Computed values

## Ba2AgCu in R3m, -3% biaxial strain in the (11-20) plane
LDA results
cell volume per atom: 32.3 Å3/atom

## IrCu7 in Fm-3m, cubic
r2SCAN results
cell volume per atom: 11.9 Å3/atom

## DyIrSi3 in I4mm, tetragonal, -2% uniaxial strain along [100]
r2SCAN results
remark: doubtful: the cells may be in different spin or electronic states, so their differences needn't come from the stated change
cell volume per atom: 16.9 Å3/atom

## KScSe2 in R3m, rhombohedral
LDA results
cell volume per atom: 24.5 Å3/atom

## Ba2ZrMnO6 in Fm-3m, cubic
PBEsol results
remark: not the ground state
cell volume per atom: 12.9 Å3/atom

## MnP-type PtGe in Pnma
LDA results
cell volume per atom: 15.8 Å3/atom
measured: volume 16.08 Å³/atom (diffraction)

## Ti5Ru in Cmmm, orthorhombic
r2SCAN+SOC results
cell volume per atom: 16.3 Å3/atom

## TaMoS3Te in P3m1, trigonal
rVV10 results
cell volume per atom: 21.1 Å3/atom

## Pb2Zn2S3Te in P3m1, trigonal
HSE06 results
cell volume per atom: 28.9 Å3/atom

## Zn2Al3InO8 in R-3m, rhombohedral
PBEsol results
cell volume per atom: 10.2 Å3/atom

## MgHg2Zn2S5 in Imm2, orthorhombic
HSE06 results
cell volume per atom: 22.8 Å3/atom

## MgZn2SSe2 in Immm, orthorhombic
PBEsol results
cell volume per atom: 18.0 Å3/atom

## ErMnCo4 in F-43m, cubic
PET-OMat-S (machine-learned potential) results
cell volume per atom: 13.7 Å3/atom

## GeSi6C in P3m1, trigonal
HSE12s results
cell volume per atom: 17.8 Å3/atom

## Pd7Cd in Fm-3m, cubic, +2.4% uniaxial strain along [110]
MACE-MPA-0 (machine-learned potential) results
cell volume per atom: 16.1 Å3/atom

## VNbN2 in Pmm2, orthorhombic
TM results
cell volume per atom: 9.7 Å3/atom

## Sr2Fe2OS2Cl2 in I4/mmm, tetragonal
HSE06 results
cell volume per atom: 19.6 Å3/atom

## MgInZr8Cu2 in I4/mmm, tetragonal
HSE06 results
cell volume per atom: 21.1 Å3/atom

## BaAg2Cl8 in I422, tetragonal
PBEsol results
cell volume per atom: 28.1 Å3/atom

## AlBN2 in R3m, rhombohedral, at 6 GPa
PET-MAD-S 1.6 (machine-learned potential) results
cell volume per atom: 8.0 Å3/atom

## AgGa3As2S2 in P-4m2
PBEsol results
cell volume per atom: 21.9 Å3/atom

## Y2ScInN4 in Cmmm, orthorhombic
HSE06 results
cell volume per atom: 13.3 Å3/atom

## YPd2Al in R-3m, rhombohedral
PBEsol results
cell volume per atom: 18.3 Å3/atom

## NbCo4Al in F-43m, cubic, -1.5% uniaxial strain along [001]
HSE06 results
cell volume per atom: 11.7 Å3/atom